{"formula": "CdO", "sg": "Pm-3n, #223", "xc": "r²SCAN", "cell volume per atom [Å^3/atom]": 20, "experiment": "CdO (Fm-3m): volume = 12.94 Å³/atom (diffraction)"}
{"formula": "Y3UBi4", "sg": "Pm-3m, #221", "xc": "GGA-PBEsol", "cell volume per atom [Å^3/atom]": 30}
{"formula": "Bi4Te4SeS", "sg": "P2/m, #10", "xc": "r2SCAN+rVV10", "cell volume per atom [Å^3/atom]": 33}
{"formula": "Pt6Zn8Al", "sg": "R-3, #148", "xc": "r²SCAN", "cell volume per atom [Å^3/atom]": 16}
{"formula": "L12 Fe3Ni", "sg": "Pm-3m", "xc": "GGA-PBEsol", "cell volume per atom [Å^3/atom]": 11}
{"formula": "Ta4MoWCo10", "sg": "Fmmm", "xc": "GGA-PBEsol", "cell volume per atom [Å^3/atom]": 12}
{"formula": "Ba2Cd", "sg": "I4/mmm, #139", "xc": "r2SCAN+SOC", "cell volume per atom [Å^3/atom]": 47, "experiment": "volume = 46.23 Å³/atom (diffraction)"}
{"formula": "Ta2Nb2Cr6CoNi", "sg": "P2/m, #10", "xc": "GGA-PBEsol", "cell volume per atom [Å^3/atom]": 13}
{"formula": "AlGa2B3N6", "sg": "P31m, #157", "xc": "LAK", "cell volume per atom [Å^3/atom]": 9}
{"formula": "Ta2WCu", "sg": "P4/mmm", "xc": "GGA-PBEsol", "cell volume per atom [Å^3/atom]": 16}
{"formula": "Pb4Cd3TeS2Se4", "sg": "Cm, #8", "xc": "SevenNet-l3i5 (machine-learned potential)", "cell volume per atom [Å^3/atom]": 28}
{"formula": "KRuO3", "sg": "P2_1/c, #14", "xc": "r²SCAN", "cell volume per atom [Å^3/atom]": 19}
{"formula": "InGa3As3P", "sg": "Cm, #8", "xc": "GGA-PBEsol", "cell volume per atom [Å^3/atom]": 23}
{"formula": "Mo2VReTe8", "sg": "Imm2, #44", "xc": "rev-vdW-DF2", "cell volume per atom [Å^3/atom]": 25}
{"formula": "SnGe6Se5Te2", "sg": "Imm2", "xc": "PET-OMat-S (machine-learned potential)", "cell volume per atom [Å^3/atom]": 26}
{"formula": "Cs2SeO3", "sg": "P-3m1", "xc": "GGA-PBEsol", "cell volume per atom [Å^3/atom]": 25}
{"formula": "TaW2MoN4", "sg": "P-6m2, #187", "xc": "PET-OMat-S (machine-learned potential)", "cell volume per atom [Å^3/atom]": 10}
{"formula": "HfNi3Zn2", "sg": "P-3m1, #164", "xc": "GGA-PBEsol", "cell volume per atom [Å^3/atom]": 13}
{"formula": "Cu2Ni3Ge2", "sg": "R-3m, #166", "xc": "GGA-PBEsol", "cell volume per atom [Å^3/atom]": 12}
{"formula": "Fe2Co5NiPd4", "sg": "Cm", "xc": "GGA-PBEsol", "cell volume per atom [Å^3/atom]": 12}
{"formula": "HfTi3Cr2Si4", "sg": "Amm2, #38", "xc": "HSE06", "cell volume per atom [Å^3/atom]": 14}
{"formula": "Ba5SrO6", "sg": "C2/m, #12", "xc": "r²SCAN", "cell volume per atom [Å^3/atom]": 21}
{"formula": "C4N2H12Br", "sg": "P2_1/c, #14", "xc": "GGA-PBEsol", "cell volume per atom [Å^3/atom]": 9, "experiment": "volume = 9.16 Å³/atom (100 K, diffraction)"}
{"formula": "Sr4PbS5", "sg": "I4/mmm, #139", "xc": "GAM", "cell volume per atom [Å^3/atom]": 28}
{"formula": "Ti3Mo2Rh", "sg": "P4/mmm, #123", "xc": "GGA-PBEsol", "cell volume per atom [Å^3/atom]": 15}
{"formula": "Nb2VS6", "sg": "Cm, #8", "xc": "HSE06+D3(BJ)", "cell volume per atom [Å^3/atom]": 18}
{"formula": "Ga2Al2NP3", "sg": "R3m", "xc": "SevenNet-0+D3(BJ) (machine-learned potential)", "cell volume per atom [Å^3/atom]": 17}
{"formula": "BaBiSbO4", "sg": "C2/m, #12", "xc": "MACE-MPA-0+D3(BJ) (machine-learned potential)", "cell volume per atom [Å^3/atom]": 21}
{"formula": "Hf2VTe6", "sg": "C2/m, #12", "xc": "rVV10", "cell volume per atom [Å^3/atom]": 31}
{"formula": "BiSb3SeTe5", "sg": "Pm, #6", "xc": "HSE06+D3", "cell volume per atom [Å^3/atom]": 32}
{"formula": "TiNb", "sg": "I4/mmm", "xc": "PET-OMAD-S (machine-learned potential)", "cell volume per atom [Å^3/atom]": 17}
{"formula": "Cu3AgMo2Te8", "sg": "F222, #22", "xc": "r2SCAN+rVV10", "cell volume per atom [Å^3/atom]": 29}